Calculated properties

Within CHGNet 0.3.0 (machine-learned potential), the chromium iron fluoride CrFeF6 (space group R-3, no. 148) (remark: not the ground state) is found to have a volume of 13.1 Å³ per atom.
AsGa3N4 (space group R3m, no. 160) was studied in DFT (LDA), where its volume equals 12.2 Å³ per atom.
Within DFT-PBEsol, the W-V compound W3V (space group Fm-3m, no. 225) is found to have a volume of 15.0 Å³ per atom.
Within DFT-r2SCAN, the Nb-Ga compound Nb2Ga (space group I4/mmm, no. 139) is found to have a volume of 17.1 Å³ per atom.
rock-salt PbSe was studied in rMS-RPBEl, where its volume equals 29.8 Å³ per atom. When it is measured, the volume is 28.45 Å³/atom (120 K, diffraction).
the cesium magnesium silver sulfide CsMgAgS2 (space group Cmme, no. 67) (under biaxial strain of +3% in the (010) plane) was studied in DFT-r2SCAN, where its volume equals 28.8 Å³ per atom.
Within DFT-PBEsol, the scandium gallium aluminum nitride ScGaAlN3 (space group I4mm, no. 107) (-0.8% [001] uniaxial strain) is found to have a volume of 9.7 Å³ per atom.
Within GAM, BaSrScSbO6 (space group Cm, no. 8) is found to have a volume of 13.9 Å³ per atom.
YRh3Ga2 (space group P6/mmm) was studied in HISS+SOC, where its volume equals 16.7 Å³ per atom.
Within MACE-MPA-0 (machine-learned potential), the titanium gallium carbide Ti6GaC (space group R-3, no. 148) is found to have a volume of 15.4 Å³ per atom.
the Ta-V compound Ta2V3 (space group Fmmm, no. 69) (pressure: 4 GPa) was studied in GAM, where its volume equals 15.3 Å³ per atom.
Within PET-OMat-S+D3(BJ) (machine-learned potential), CsIrTe2 (space group R-3m) (+2.25% uniaxial strain along [0001]) is found to have a volume of 30.6 Å³ per atom.
the yttrium zirconium phosphide YZrP2 (space group R-3m, no. 166) was studied in DFT (LDA), where its volume equals 19.3 Å³ per atom.
ordered Sn0.25Ge0.75 (space group P-4m2, no. 115) was studied in DFT-r2SCAN, where its volume equals 25.8 Å³ per atom.
the indium gallium phosphide InGa2P3 (space group I-4m2, no. 119) was studied in GFN1-xTB (tight binding), where its volume equals 23.4 Å³ per atom.
Within DFT-r2SCAN, the Mg-Sc-Pd compound MgSc2Pd3 (space group P4/mmm, no. 123) (+1.2% [110] uniaxial strain) is found to have a volume of 17.3 Å³ per atom.
Within optB88-vdW, the titanium tantalum carbide TiTa2C3 (space group C2/m, no. 12) is found to have a volume of 10.8 Å³ per atom.
ordered K1.5Rb0.5AgSb (space group Pm, no. 6) was studied in DFT-r2SCAN, where its volume equals 35.2 Å³ per atom.
Ta (space group Im-3m) was studied in DFT (LDA), where its volume equals 17.1 Å³ per atom. As measured, Ta (Im-3m) has a volume of 18.06 Å³/atom (diffraction).
the molybdenum tantalum vanadium carbide Mo2TaVC2 (space group Cm, no. 8) was studied in DFT-PBEsol, where its volume equals 12.3 Å³ per atom.
Within DFT-HSE06, the Y-Pd-Li compound YPdLi4 (space group F-43m, no. 216) is found to have a volume of 17.4 Å³ per atom.
In5GaSe3S3 (space group P3m1, no. 156) (under biaxial strain of +2.25% in the (0001) plane) was studied in DFT (LDA), where its volume equals 26.4 Å³ per atom.
the yttrium aluminum fluoride YAlF6 (space group Fm-3m, no. 225) (under biaxial strain of +3% in the (001) plane) was studied in revTPSS, where its volume equals 16.8 Å³ per atom.
the mercury tungsten oxide HgWO4 (space group C2/c, no. 15) was studied in CHGNet 0.3.0 (machine-learned potential), where its volume equals 14.5 Å³ per atom. In experiments on it, the volume is 13.47 Å³/atom (295 K, diffraction).
the titanium tantalum nitride Ti5TaN6 (space group P-3m1, no. 164) was studied in HISS, where its volume equals 9.4 Å³ per atom.
the Ti-Ta-Cr-Mo compound Ti4Ta4CrMo (space group P-1, no. 2) (under biaxial strain of -1.2% in the (001) plane) was studied in DFT-r2SCAN, where its volume equals 16.4 Å³ per atom.
MgInI2Cl (space group P4/mmm, no. 123) was studied in BEEF-vdW, where its volume equals 34.8 Å³ per atom.
Within DFT-PBEsol, the Ag-In-Sn compound Ag10InSn (space group C2/m, no. 12) is found to have a volume of 17.5 Å³ per atom.
the rubidium hafnium bromide Rb2HfBr6 (space group I4/m, no. 87) was studied in PET-MAD-S 1.6 (machine-learned potential), where its volume equals 34.2 Å³ per atom.
the Sc-Au-Al compound Sc2AuAl (space group P4/mmm, no. 123) was studied in vdW-DF2, where its volume equals 20.7 Å³ per atom.
Ba2LaTaO6 (space group C2/m) (at 2.5 GPa) was studied in r2SCAN+D3(BJ)+SOC, where its volume equals 15.8 Å³ per atom.
Within DFT-HSE06, the zirconium nickel phosphide ZrNi2P2 (space group I4/mmm, no. 139) is found to have a volume of 12.7 Å³ per atom.